r2SCAN meta-GGA predicts that PtCd5 (P-62m) (on the lattice of PtAg5) has a resistivity ρ at 300 K of 4.4 micro-ohm cm. r2SCAN meta-GGA predicts that Tl2Na2TiTe4 (C222, orthorhombic) (remark: without LO-TO splitting) has a maximum zone-center phonon frequency (no LO-TO splitting) of 288 cm⁻¹. r2SCAN meta-GGA predicts that Zr2RuN3 (P-3m1) has a volume per atom of 11.1 Å³/atom. r2SCAN+rVV10 gives KBa2SbO5 (Immm, orthorhombic) a volume per atom of 17.3 Å³/atom. r2SCAN meta-GGA predicts that Si (Cmmm) has a volume per atom of 14.9 Å³/atom. In experiments on Si (Fd-3m), the volume is 20.02 Å³/atom (298 K, diffraction). HSE06 hybrid DFT gives InGa2AlAs4 (I-42m, tetragonal) a lowest Γ-point phonon frequency excluding acoustic modes (imaginary reported as negative) of 74.02 cm⁻¹. r2SCAN0 predicts that MgCu2GeTe3Se (Cm) has a calculated band gap Eg of 1.90 eV. rev-vdW-DF2 predicts that BaGe2 (P-3m1, trigonal) has a DOS near EF (about ±0.2 eV) of 0.120 states/eV per atom. PET-MAD-S 1.6 (machine-learned potential) gives RbKPtC2 (P3m1, trigonal) a K0 of 42 GPa. PBEsol0 predicts that t-ZrO2 (+4.5% shear strain between [100] and [001]) has a calculated direct gap Eg,dir of 6.512 eV. Experimentally, ZrO2 (tetragonal, P42/nmc) has a smallest direct gap of 5.87 eV (film, nanostructure, 5 nm layers in Al2O3 nanolaminate, Al2O3 absorption subtracted, optical transmission and reflection). DFT (PBEsol) predicts that P2Te2O7 (C2/m, monoclinic) has a volume per atom of 15.3 Å³/atom. r2SCAN meta-GGA gives MgSc2Pd3 (P4/mmm, tetragonal) (+1.2% uniaxial strain along [110]) a volume per atom of 17.3 Å³/atom. DFT (PBEsol) predicts that Cd3MgS3Se (R3m, rhombohedral) has an εs of 9.1. r2SCAN meta-GGA predicts that Sc2AuAg (P4/mmm) has a DOS near EF (about ±0.2 eV) of 0.668 states/eV per atom, an average electron speed at the Fermi level of 4.866 10⁵ m/s, a Drude plasma energy ħω_p averaged over directions of 5.366 eV, an ab-plane unscreened plasma frequency of 5.425 eV, a free-carrier plasma energy in the c direction of 5.247 eV and a ρ × λ (directional average) of 10.10 10⁻¹⁶ Ω m². mBEEF gives MgHf3N4 (Pm-3m, cubic) a DOS near EF (about ±0.2 eV) of 0.140 states/eV per atom. DFT (PBEsol) predicts that ZrMg2Ga (I4/mmm) has a lowest Γ-point phonon frequency excluding acoustic modes (imaginary reported as negative) of 107.4 cm⁻¹. PET-OMAD-S (machine-learned potential) predicts that Sr3Ga4 (Immm, orthorhombic) has a VRH shear modulus G of 20.08 GPa, an aggregate Young's modulus Y (VRH) of 49.92 GPa, a VRH Poisson's ratio of 0.243, an aggregate compressional wave velocity VP of 3.586 km s⁻¹, a speed of sound (shear waves, polycrystal) of 2.090 km s⁻¹ and an elastic Debye temperature θD of 227.4 K. r2SCAN meta-GGA predicts that orthorhombic LaInO3 (-2.25% uniaxial strain along [100], other dimensions held) has a lowest Γ-point phonon frequency excluding acoustic modes (imaginary reported as negative) of 75.95 cm⁻¹, an average high-frequency dielectric constant of 4.455 and a direction-averaged n(0) of 2.111. PBEsol+D3(BJ) gives KRbGa2F6 (P1, triclinic) (remark: doubtful) a hole effective mass (harmonic mean over directions) of 5.195 mₑ. rVV10 predicts that TiTe2 (P63mc, hexagonal) has a lowest Γ-point phonon frequency excluding acoustic modes (imaginary reported as negative) of 20.23 cm⁻¹. r2SCAN+rVV10 predicts that LaPdMnGe2 (I-4m2) (-1% biaxial strain in the (110) plane) has a volume per atom of 19.1 Å³/atom. DFT (PBEsol) predicts that Fe6ZnGe (P4/mmm) (+1.6% biaxial strain in the (001) plane, other dimensions held) has a total magnetic moment per atom of 1.74 μ_B/atom. HSE06 hybrid DFT gives FeCuN (P4/nmm) (at 4 GPa) a volume per atom of 10.6 Å³/atom. HSE06 hybrid DFT gives PtZnSi4N4 (P42/mcm, tetragonal) a formation energy per atom of 0.72 eV/atom.